r2SCAN meta-GGA run on Lu2PS in I41/amd finished: volume = 20.2 Å³/atom
vdW-DF-cx run on Bi4Po3 in R-3m finished: volume = 35.3 Å³/atom
r2SCAN meta-GGA run on Li2In3 in P4/mmm finished: volume = 21.0 Å³/atom
r2SCAN meta-GGA run on CsHoZnTe3 in Cmcm finished: volume = 36.6 Å³/atom [experiment: volume = 35.31 Å³/atom (153 K, diffraction)]